DFT results

With HSE06+D3(BJ), we obtain for a scandium dopant on a tellurium site (ScTe) in hexagonal gallium(II) telluride (space group P63/mmc) (site fraction 1/16) a calculated max. energy gap near EF of 0.561 eV and a calculated ε(lowest unoccupied) − ε(highest occupied) of 0.000 eV. As measured, GaTe (P63/mmc) has a smallest direct gap of 1.45 eV (film, optical transmission).